Calculated properties

Compound; Symmetry; Case; Method; Remark; Result; measured
SnGe7; I-42m; -; BEEF-vdW; -; formation energy 0.02 eV per atom; -
Hg2Ag3; C2/m; -; MACE-MPA-0 (machine-learned potential); without LO-TO splitting; highest zone-center phonon 108 cm⁻¹; -
Ti2Sn; I4/mmm; -; DFT-HSE06; without LO-TO splitting; highest zone-center phonon 282 cm⁻¹; -
YNi2Si2; I4/mmm; ε_biax = +2% in the (110) plane; DFT-r2SCAN; -; "lattice constant a 3.955 Å; lattice constant c 9.680 Å; density 5.761 g/cm³; mean distance to the nearest neighbour 2.444 Å; shortest distance from Ni to its first shell of neighbours 2.302 Å; longest distance from Ni to its first shell of neighbours 2.302 Å"; unstrained YNi2Si2 (I4/mmm): a = 3.963, c = 9.544 Å (powder X-ray diffraction)
InBP2; Pmc21; in the unit cell of GaBP2; DFT-HSE06; -; calculated band gap 0.51 eV; -
Rb2BaThSe4; P2/m; -; DFT-r2SCAN; -; volume 35.9 Å³ per atom; -
InGa3P2Sb2; Pm; -1.5% axial strain in the [100] direction; SevenNet-l3i5 (machine-learned potential); -; volume 26.2 Å³ per atom; -
BaRhNiGa2; I-4m2; -; PET-OMat-S (machine-learned potential); -; bulk modulus 53 GPa; -
ScBiS3; R3c; -; DFT-HSE06; -; calculated band gap 2.45 eV; -
LaAuAlSi2; I4mm; -; LDA (VWN); -; density of states within about 0.2 eV of the Fermi level 0.267 states/eV per atom; -
chalcopyrite CuInSe2; I-42d; at 4 GPa; MS0; doubtful: the gap is so narrow that the bands may be crossed or inverted; calculated smallest direct gap 0.054 eV; CuInSe2 (chalcopyrite, I-42d) at ambient pressure: band gap 1.04 eV
CaPd3Au2; P6/mmm; -; SCAN; -; calculated band gap 0.00 eV; -